compound	space group	theory	result	expt.
TiTaTe4	C2/m	r2SCAN+rVV10	elastic constant C11 39.7 GPa; elastic constant C12 19.4 GPa; elastic constant C13 16.6 GPa; elastic constant C22 98.0 GPa; elastic constant C23 15.7 GPa; elastic constant C33 85.3 GPa	-
CaPd3Zn2	P6/mmm	r²SCAN	computed E_gap 0.00 eV	-
orthorhombic TiPd martensite	-	r²SCAN	ρλ along the worst axis 12.6 ×10⁻¹⁶ Ω m²	-
monoclinic CuSeO3	P21/m, monoclinic	r2SCAN+U+rVV10	Néel temperature 35 K; magnetic transition temperature (MFA) 52 K; paramagnetic Curie temperature θ_p 38 K; energy span of the magnon dispersion 53 meV; maximum spin wave speed c_max 4.5 km/s; smallest spin wave velocity 2.4 km/s	CuSeO3 (P21/c): Néel temperature 8 K (by magnetic susceptibility, on a single crystal)